DFT results

SevenNet-l3i5 (machine-learned potential) predicts that LaAuGe [P63mc] has an average volume per atom of 24.2 Å³ per atom. Experiment gives LaAuGe (P63mc) a volume of 23.45 Å³/atom (diffraction).
PET-MAD-S 1.6 (machine-learned potential) predicts that tetragonal SrAg2F8 [I422, tetragonal] has an elastic stiffness constant C44 of 10.13 GPa, a Poisson's ratio (Voigt–Reuss–Hill average) of 0.349, a longitudinal sound velocity v_l (polycrystalline) of 3.255 km/s, a shear sound speed (polycrystalline) of 1.566 km/s and an elastic Debye temperature θ_D of 208.0 K.
r2SCAN predicts that rhombohedral yttrium orthoborate [R-3c, rhombohedral] has a strong-absorption onset (α = 10 μm⁻¹) of 6.823 eV, a reflectance at 589 nm of 8.186 %, a refractive index at a wavelength of 589 nm of 1.802, a k (589 nm) of 0.000, a refractive index at a wavelength of 193 nm of 2.270 and a k (193 nm) of 0.052.
BEEF-vdW gives tetragonal ScCu2Zn [P4/mmm, tetragonal] an average volume per atom of 15.5 Å³ per atom.
r2SCAN gives trigonal Sn7Ge4Pb [P3m1, trigonal] a ΔH_f of 0.07 eV per atom.
HSE06 predicts that orthorhombic ordered Cd0.5Hg0.25Zn0.25Se [Ima2, orthorhombic] has an average volume per atom of 27.6 Å³ per atom.
TASK gives trigonal Hf2Sn3S4Se6 [P3m1, trigonal] (-0.75% isotropic strain within the (0001) plane) a theoretical E_g (direct) of 1.784 eV.
LDA gives tetragonal YPd5Se [P4/mmm, tetragonal] a reflectance at 589 nm of 52.63 %, a refractive index at a wavelength of 589 nm of 3.050, a k (589 nm) of 3.058, a refractive index at a wavelength of 193 nm of 1.408 and a k (193 nm) of 1.841.
r2SCAN predicts that NbCo2Sb [Fm-3m] has a magnetic moment per atom of 0.99 Bohr magnetons per atom.
MACE-MPA-0 (machine-learned potential) predicts that half-Heusler LiInSn [F-43m] has a bulk modulus B of 31 GPa.
MVS predicts that Y2TaNbSn2 [P-4m2] (+1.5% shear strain between [110] and [001]) has a density of states within about 0.2 eV of the Fermi energy of 0.931 states/eV per atom.
r2SCAN predicts that MoCrPt6 [P4/mmm] (+1% biaxial strain in the (100) plane) has an average volume per atom of 15.3 Å³ per atom.
PBEsol gives Fe3Ni2 [P4/mmm] a ΔH_f of -0.02 eV per atom.
r2SCAN predicts that rhombohedral RhCu3Al3 [R3m, rhombohedral] has a volumetric mass density of 6.670 g/cm^3, a mean nearest-neighbour (NN) spacing of 2.565 Å, a lattice parameter a of 2.756 Å, a c-axis lattice parameter of 42.52 Å and an average Rh-site bond length (12 nearest neighbors) of 2.663 Å.
r2SCAN predicts that AlGaV2O8 [Cm] has an avg. 1NN shell distance (V site) of 1.868 Å.
r2SCAN gives Co3PtNi2 [P2/m] (+0.75% uniaxial strain along [010]) an average volume per atom of 11.7 Å³ per atom.
PBEsol predicts that NaNCO [R3m] (+1.2% biaxial strain in the (0001) plane) has an effective mass of electrons of 0.65 m_e.
HSE06 predicts that Co2Au10InSn3 [Cm] (spins ferromagnetic) (remark: doubtful: it relaxed to a cell whose proportions differ from the given one's by over 8%) has a density of states within about 0.4 eV of the Fermi energy of 0.244 states/eV per atom, a spin polarisation of the electronic states near the Fermi level of -2.40 % and a maximum site-projected spin moment of 2.006 Bohr magnetons.
HSE06 gives tetragonal CrNiPd6 [P4/mmm, tetragonal] (remark: not the ground state) a theoretical band gap E_g of 0.00 eV.
LAK gives Mn3Co2Ni7 [Pmmm] (-2.25% uniaxial strain along [100]) a density of states within about 0.4 eV of the Fermi energy of 0.513 states/eV per atom, a spin polarisation of the electronic states near the Fermi level of -46.62 % and a maximum site-projected spin moment of 3.534 Bohr magnetons.
OFR2 predicts that monoclinic ZrTaSnS6 [Cm, monoclinic] has a density of states within about 0.2 eV of the Fermi energy of 0.261 states/eV per atom.
HSE06 gives NbHfPt2S8 [C2/m] (remark: doubtful: it includes the strain energy of another functional's geometry) a ΔH_f of -0.91 eV per atom.
PBEsol predicts that trigonal Sc3PtZn2 [P-3m1, trigonal] has a ΔH_f of -0.69 eV per atom.
LAK gives Hf3Zr3GaBi2 [P-62m] (+4.5% biaxial strain in the (11-20) plane) a density of states within about 0.2 eV of the Fermi energy of 0.266 states/eV per atom.
r2SCAN predicts that BaPtTeS6 [P-31m] has an average volume per atom of 26.8 Å³ per atom.
HSE06 predicts that triclinic C10H14N4NiO10 [P-1, triclinic] (at p = 6 GPa) has a magnetic moment per atom of 0.05 Bohr magnetons per atom.
PBEsol gives trigonal Zr3Pt2NiGe3 [P3m1, trigonal] (using the Ti3Pt2NiGe3 cell parameters) an effective mass of electrons of 1.09 m_e.
mBJ predicts that orthorhombic hafnium(IV) silicate [Cmmm, orthorhombic] (-2.4% isotropic strain within the (010) plane) has an effective mass of electrons of 0.68 m_e.
PBEsol gives tetragonal FeNi5As [P4/mmm, tetragonal] a lattice parameter a of 3.571 Å, a c-axis lattice parameter of 6.410 Å, a volumetric mass density of 8.617 g/cm^3, a mean nearest-neighbour (NN) spacing of 2.372 Å, a min. Fe–1NN distance of 2.467 Å and a d_max from Fe to its first coordination shell of 2.525 Å.
PBEsol gives monoclinic strontium dioxide [C2/c, monoclinic] (shear strain of +2.25% between the [010] and [001] directions) an E(ε) − E(0) of 0.805 meV/atom and a shear component of the stress tensor of 0.769 GPa.
LDA predicts that orthorhombic BPH5Br [Cmc21, orthorhombic] has an effective mass of electrons of 1.51 m_e.
r2SCAN+rVV10 gives Cu [R-3m] a density of states within about 0.2 eV of the Fermi energy of 0.292 states/eV per atom and a mean carrier speed at the Fermi energy of 10.61 10⁵ m/s.